Compound	Space group	Case	Functional	Result	lab value
Ba3SrO2I4	Cm, no. 8	-	PBE	lattice parameter a 15.58 Å; b 6.816 Å; lattice constant c 7.788 Å; density 4.711 g/cc; mean nearest-neighbour (NN) spacing 2.897 Å; β angle of the conventional unit cell 117.6 degrees	-
Li2YBiS4	C2/m	-	PBEsol	lattice parameter a 12.46 Å; b 3.890 Å; lattice constant c 6.787 Å; density 4.517 g/cc; mean nearest-neighbour (NN) spacing 2.703 Å; β angle of the conventional unit cell 100.4 degrees	-
trigonal Te	-	-	PBE+D3(BJ)	lattice parameter a 4.314 Å; lattice constant c 5.968 Å; density 6.609 g/cc; mean nearest-neighbour (NN) spacing 2.916 Å	a = 4.457, c = 5.929 Å (hexagonal (A8), 293 K), density 6.24 g/cm³ (hexagonal-rhombohedral, metallic)
MnP-type NiSi	Pnma, no. 62	-	PBEsol	lattice parameter a 5.112 Å; b 3.356 Å; lattice constant c 5.503 Å; density 6.106 g/cc; mean nearest-neighbour (NN) spacing 2.263 Å; minimum first-shell coordination distance d_min of Si 2.263 Å	a = 5.173, b = 3.338, c = 5.605 Å (diffraction, on the paper's own axes), density 5.927 g/cm³ (X-ray)
Mg2SnBr6	-	ultrathin sheet	PBE	lattice parameter a 3.997 Å; b 21.37 Å; mean nearest-neighbour (NN) spacing 2.736 Å; thickness between the outermost atoms 3.281 Å	-
Sn2HfTiO6	Fm-3m, no. 225	-	r²SCAN	lattice parameter a 8.020 Å; density 7.207 g/cc; mean nearest-neighbour (NN) spacing 2.141 Å	-
Na2LiSbO4	P-6m2, no. 187	ε_biax = -0.5% in the (0001) plane	PBEsol	lattice parameter a 3.584 Å; lattice constant c 9.272 Å; density 3.843 g/cc; mean nearest-neighbour (NN) spacing 2.062 Å; minimum first-shell coordination distance d_min of Sb 1.870 Å; distance from Sb to its farthest first-shell neighbor 2.069 Å	-
wurtzite CuCl	-	-	PBEsol	lattice parameter a 3.732 Å; lattice constant c 6.209 Å; density 4.391 g/cc; mean nearest-neighbour (NN) spacing 2.283 Å	a = 3.91, c = 6.42 Å (wurtzite, 298 K); CuCl (cubic, F-43m): density 4.14 g/cm³ (298 K)
ZrMoMn2Ru4	R-3m, no. 166	ε_biax = -0.75% in the (0001) plane	PBEsol	lattice parameter a 4.300 Å; lattice constant c 21.43 Å; density 10.18 g/cc; mean nearest-neighbour (NN) spacing 2.611 Å; minimum first-shell coordination distance d_min of Mn 2.604 Å; distance from Mn to its farthest first-shell neighbor 3.065 Å	-
HfZr2TiO8	Pm, no. 6	ε_biax = -0.75% in the (100) plane	PBEsol	lattice parameter a 5.347 Å; b 3.382 Å; lattice constant c 7.522 Å; density 6.751 g/cc; mean nearest-neighbour (NN) spacing 2.016 Å; minimum first-shell coordination distance d_min of Ti 1.930 Å	-
tetragonal BaFe2As2	I4/mmm, no. 139	ε_biax = +2% in the (001) plane	PBEsol	lattice parameter a 3.987 Å; lattice constant c 12.01 Å; density 6.938 g/cc; mean nearest-neighbour (NN) spacing 2.516 Å; minimum first-shell coordination distance d_min of As 2.302 Å; distance from As to its farthest first-shell neighbor 2.302 Å	unstrained BaFe2As2 (tetragonal ThCr2Si2-type, I4/mmm): a = 3.962, c = 13.017 Å (powder, 297 K, X-ray diffraction)
ZrS	P4/nmm, no. 129	ε_biax = -1.5% in the (001) plane	LDA	lattice parameter a 3.506 Å; lattice constant c 5.426 Å; density 6.137 g/cc; mean nearest-neighbour (NN) spacing 2.555 Å; minimum first-shell coordination distance d_min of Zr 2.555 Å; distance from Zr to its farthest first-shell neighbor 2.761 Å	unstrained ZrS (tetragonal, P4/nmm): a = 3.55, c = 6.31 Å
Ti3ZrSi4	Pmmm	-	PBEsol	lattice parameter a 3.687 Å; b 4.253 Å; lattice constant c 7.641 Å; density 4.812 g/cc; mean nearest-neighbour (NN) spacing 2.631 Å; minimum first-shell coordination distance d_min of Si 2.599 Å	-
Ag7In3	P3m1, no. 156	ε_biax = -2.25% in the (0001) plane	PBE+D3(BJ)	lattice parameter a 2.924 Å; lattice constant c 25.13 Å; density 9.816 g/cc; mean nearest-neighbour (NN) spacing 2.902 Å; minimum first-shell coordination distance d_min of In 2.924 Å; distance from In to its farthest first-shell neighbor 3.079 Å	-
CaCuV4O12	P-1, no. 2	ε_biax = -1.5% in the (001) plane	PBE	lattice parameter a 5.344 Å; b 6.904 Å; lattice constant c 7.284 Å; density 3.383 g/cc; mean nearest-neighbour (NN) spacing 1.762 Å; minimum first-shell coordination distance d_min of O 1.634 Å	-
InAl3As4	P2/m, no. 10	-	r²SCAN	lattice parameter a 6.171 Å; b 3.800 Å; lattice constant c 6.643 Å; density 5.282 g/cc; mean nearest-neighbour (NN) spacing 2.626 Å; β angle of the conventional unit cell 91.22 degrees	-